Calculated properties

| Crystal | Space group | System | Theory | Remark | Result | experiment |
|---|---|---|---|---|---|---|
| tetragonal Pt2AgGa | P4/mmm, tetragonal | - | HISS+SOC | - | density of states within about 0.2 eV of the Fermi level 0.177 states/eV per atom; mean Fermi velocity 12.38 10⁵ m/s | - |
| L10 AuCu | - | uniaxial [001] strain of -2.4% | WC | - | density of states within about 0.2 eV of the Fermi level 0.306 states/eV per atom | - |
| Co2PdSn4 | R-3m | - | HSE06 hybrid DFT | - | density of states within about 0.2 eV of the Fermi level 0.401 states/eV per atom | - |
| orthorhombic Hf3TaN4 | Pmm2, orthorhombic | - | DFT (PBEsol) | - | density of states within about 0.2 eV of the Fermi level 0.311 states/eV per atom | - |
| tetragonal BaMg4Ge3 | P4/mmm, tetragonal | - | vdW-DF-C09 | - | density of states within about 0.2 eV of the Fermi level 0.143 states/eV per atom | - |
| cubic LaH2 | - | (110) biaxial strain, ε∥ = +3%, ε⊥ = 0 | r2SCAN meta-GGA | - | density of states within about 0.2 eV of the Fermi level 0.322 states/eV per atom; mean Fermi velocity 5.123 10⁵ m/s; Drude plasma energy (mean over directions) 3.808 eV; resistivity times mean free path, ρλ (mean over directions) 18.13 10⁻¹⁶ Ω m²; energy relative to the unstrained cell 12.81 meV/atom; mean in-plane stress, positive in tension 4.224 GPa | LaH2 (Fm-3m): plasma energy 3.88 eV (film, ellipsometry) |
| hexagonal SnSTe | P6_3mc, hexagonal | uniaxial [1-100] strain of -1% | DFT-LDA | - | density of states within about 0.2 eV of the Fermi level 0.331 states/eV per atom | - |
| tetragonal PdCu4 | I4/m, tetragonal | - | DFT-LDA | - | density of states within about 0.2 eV of the Fermi level 0.313 states/eV per atom | - |
| tetragonal LaAgIn3 | I4mm, tetragonal | - | r2SCAN+rVV10 | - | density of states within about 0.2 eV of the Fermi level 0.253 states/eV per atom; Drude plasma energy (mean over directions) 3.610 eV; Drude plasma energy (in the basal plane) 4.194 eV; Drude plasma energy (along c) 1.975 eV; resistivity times mean free path, ρλ (mean over directions) 31.08 10⁻¹⁶ Ω m²; resistivity times mean free path, ρλ (in the basal plane) 24.05 10⁻¹⁶ Ω m² | - |
| orthorhombic Sr2Ni2Si5Ge | Amm2, orthorhombic | under 4 GPa pressure | vdW-DF-cx | - | density of states within about 0.2 eV of the Fermi level 0.302 states/eV per atom | - |
| W3Ta | Ama2 | - | HSE06 hybrid DFT | doubtful | density of states within about 0.2 eV of the Fermi level 0.550 states/eV per atom | - |
| Bf-TiB | - | - | r2SCAN meta-GGA | - | density of states within about 0.2 eV of the Fermi level 0.474 states/eV per atom; mean Fermi velocity 4.186 10⁵ m/s; Drude plasma energy (mean over directions) 4.731 eV; resistivity times mean free path, ρλ (mean over directions) 9.890 10⁻¹⁶ Ω m² | - |
| hexagonal Zr2InN | P6_3/mmc, hexagonal | biaxially strained by -1% in the (11-20) plane | r2SCAN meta-GGA | - | density of states within about 0.2 eV of the Fermi level 0.399 states/eV per atom; energy relative to the unstrained cell 3.143 meV/atom; mean in-plane stress, positive in tension -2.915 GPa | - |
| cubic LaO2 | Fm-3m, cubic | - | AM05 | - | density of states within about 0.2 eV of the Fermi level 1.893 states/eV per atom; mean Fermi velocity 1.656 10⁵ m/s | - |
| tetragonal BaCu2Si2N | I4/mmm, tetragonal | - | r2SCAN meta-GGA | - | density of states within about 0.2 eV of the Fermi level 0.294 states/eV per atom | - |
| Zr2InAl | P4/mmm | - | WC | - | density of states within about 0.2 eV of the Fermi level 0.742 states/eV per atom; mean Fermi velocity 3.946 10⁵ m/s | - |